1. GaAlN2 in P3m1, trigonal: SevenNet-l3i5 (machine-learned potential) mean atomic volume 11.2 Å^3/atom
2. LaAlO3 in I4/mcm, tetragonal: PBE mean atomic volume 11.1 Å^3/atom; vs expt.: LaAlO3 (Pm-3m): volume = 11.08 Å³/atom (diffraction)
3. In3GaP4 in P-43m, cubic: PBEsol mean atomic volume 24.0 Å^3/atom
4. wurtzite GaP in P63mc: PBE mean atomic volume 20.8 Å^3/atom; vs expt.: GaP (F-43m): volume = 20.24 Å³/atom (diffraction)
5. beta-Si3N4: r²SCAN mean atomic volume 10.4 Å^3/atom; vs expt.: volume = 10.39 Å³/atom (200 K, diffraction)
6. W3Ru3AlSi2 in P-62m: PET-OMat-S (machine-learned potential) mean atomic volume 14.4 Å^3/atom
7. In4Al3GaS3Se5 in Pm: PBE+D3(BJ) mean atomic volume 25.8 Å^3/atom
8. KLiBi2Al2Ta2O12 in I4mm, tetragonal: PBE mean atomic volume 12.2 Å^3/atom
9. Sn4Se7S in P3m1, trigonal: r2SCAN+D3(BJ) mean atomic volume 25.9 Å^3/atom
10. ZrSiO4 in I-4m2, tetragonal: PET-OMat-S (machine-learned potential) mean atomic volume 11.7 Å^3/atom; vs expt.: ZrSiO4 (I41/amd): volume = 10.99 Å³/atom (diffraction)
11. Zr4CoAu in I422, tetragonal: PBE mean atomic volume 19.8 Å^3/atom
12. BaSrSi4 in C222_1, orthorhombic: r2SCAN+rVV10 mean atomic volume 24.2 Å^3/atom
13. Ti3Ni3CdSi2 in Amm2, orthorhombic: PBEsol mean atomic volume 13.6 Å^3/atom
14. α-W: PBE mean atomic volume 16.1 Å^3/atom; vs expt.: volume = 15.85 Å³/atom (298 K, diffraction)
15. Mn2CoPd in P4/mmm, tetragonal: PBEsol mean atomic volume 12.8 Å^3/atom
16. Li2In2Ta3NbN8 in C222, orthorhombic: PBE mean atomic volume 10.9 Å^3/atom
17. La4Zr3O12 in R-3, rhombohedral: r²SCAN mean atomic volume 13.8 Å^3/atom
18. PbZnSSe in P6_3mc, hexagonal: r²SCAN mean atomic volume 25.7 Å^3/atom
19. YScTaNbO8 in P2, monoclinic: MACE-MPA-0 (machine-learned potential) mean atomic volume 12.6 Å^3/atom
20. HfZrTi2VN5 in Imm2, orthorhombic: SevenNet-l3i5 (machine-learned potential) mean atomic volume 10.5 Å^3/atom
21. ZrTaN2 in P-3m1, trigonal: PET-OMat-S (machine-learned potential) mean atomic volume 11.8 Å^3/atom
22. GeSb2Se4 in R3m, rhombohedral: rev-vdW-DF2 mean atomic volume 25.9 Å^3/atom
23. wurtzite BP in P63mc: PET-OMAD-S (machine-learned potential) mean atomic volume 11.6 Å^3/atom; vs expt.: BP (F-43m): volume = 11.77 Å³/atom (diffraction)
24. Ta3NbAsP3 in Cm, monoclinic: r²SCAN mean atomic volume 16.2 Å^3/atom
25. tiemannite (HgSe): r²SCAN mean atomic volume 29.7 Å^3/atom; vs expt.: volume = 27.98 Å³/atom (diffraction)
26. alpha-cristobalite SiO2 in P41212: non-SCC DFTB (tight binding) mean atomic volume 13.5 Å^3/atom; vs expt.: volume = 14.35 Å³/atom (diffraction)
27. orthorhombic OsB2: PET-OMAD-S (machine-learned potential) mean atomic volume 9.0 Å^3/atom; vs expt.: volume = 9.14 Å³/atom (diffraction)
28. Ti2SiGe in C2/m, monoclinic: PBEsol mean atomic volume 14.9 Å^3/atom
29. In4GaAlP6 in Cm: LAK mean atomic volume 24.6 Å^3/atom
30. In2GaAl2P5 in R3m, rhombohedral: PBEsol mean atomic volume 22.3 Å^3/atom
31. alpha-NiS in P63/mmc: PBEsol mean atomic volume 12.8 Å^3/atom; vs expt.: volume = 13.60 Å³/atom (diffraction)
32. MnNbSi2 in P2_1, monoclinic: MACE-MPA-0 (machine-learned potential) mean atomic volume 14.4 Å^3/atom